First-principles data

Task: estimate the LDA result for Ge<sub>2</sub>BiGaTe<sub>5</sub> (space group P3m1, No. 156) (ordering with P3m1 symmetry, 30% of pairs unlike).
Answer: near-Fermi-level density of states (DOS, window half-width ≈ 0.4 eV) 0.333 states/eV per atom

Task: estimate the LDA result for rutile-type SiO<sub>2</sub>.
Answer: harmonic average of the effective mass of holes over crystal directions 1.264 m0

Task: estimate the PBE result for antiperovskite La<sub>3</sub>AlC (+1.5% (001) biaxial strain).
Answer: volume per atom 28.8 A^3/atom

Q: What does PBEsol give for MnP-type FeP (space group Pnma, No. 62) (+2% (010) biaxial strain)?
A: The maximum site-projected spin moment is 0.613 Bohr magnetons, the strain energy is 11.63 meV atom⁻¹ and the average in-plane stress (tensile positive) is 8.525 GPa.
Measurements on unstrained FeP (MnP-type orthorhombic, helimagnetic, Pnma) find an ordered moment of 0.37 μB (for Fe, neutron diffraction).

Task: estimate the LDA result for KRbGe<sub>2</sub>O<sub>3</sub> (space group R-3m, No. 166) (fixed KRbSn<sub>2</sub>O<sub>3</sub> cell).
Answer: average nearest-neighbor distance ⟨d<sub>NN</sub>⟩ 2.219 Å and mean Ge-site bond distance (CN = 3) 1.926 Å

Q: What does HSE06 give for In4BrClI2 (space group Cm) (at 1 GPa)?
A: The calculated E<sub>g</sub> is 1.15 eV.

Q: What does r2SCAN+rVV10 give for CaZrO<sub>3</sub> (space group P4mm, No. 99)?
A: The conduction-band effective mass is 0.68 m0.

Task: estimate the PBE result for zinc-blende SiGe.
Answer: E<sub>form</sub> 0.04 eV/atom

Task: estimate the LDA result for wurtzite InSb.
Answer: volume per atom 33.7 A^3/atom
In experiments on InSb (F-43m), the volume is 33.98 Å³/atom (diffraction).

Task: estimate the PET-OMat-S (machine-learned potential) result for SnTe (space group R-3m, No. 166) (fixed GeTe cell).
Answer: arithmetic mean of the Voigt and Reuss shear moduli 22.90 GPa, aggregate Young's modulus Y (VRH) 61.97 GPa, VRH Poisson's ratio 0.353, longitudinal sound velocity v<sub>l</sub> (polycrystalline) 3.740 km s⁻¹, polycrystalline transverse sound velocity 1.781 km s⁻¹ and Θ<sub>D</sub> (elastic) 195.7 K
When unstrained SnTe (Fm-3m) is measured, the shear modulus is 20.8 GPa (isotropic average of measured elastic constants), the Young's modulus is 51.2 GPa (ultrasonic pulse echo), the Poisson's ratio is 0.267 (isotropic average of measured elastic constants), the longitudinal speed of sound is 3005 m/s and the transverse speed of sound is 1838 m/s. When unstrained SnTe (phase not stated) is measured, the Debye temperature is 132 K (85 to 250 K, from Mössbauer recoil-free fraction, Mössbauer effect).

Q: What does CHGNet 0.3.0 (machine-learned potential) give for α-quartz GeO<sub>2</sub> (space group P3<sub>2</sub>21, No. 154) (under biaxial strain of +1.5% in the (11-20) plane, other dimensions fixed)?
A: The strain energy is 1.673 meV atom⁻¹ and the average in-plane stress (tensile positive) is 1.217 GPa.

Task: estimate the PET-OMat-S (machine-learned potential) result for Nb<sub>2</sub>MoRu<sub>9</sub> (space group P4/mmm, No. 123) (-4.5% (110) biaxial strain).
Answer: strain energy 104.3 meV atom⁻¹ and average in-plane stress (tensile positive) -27.09 GPa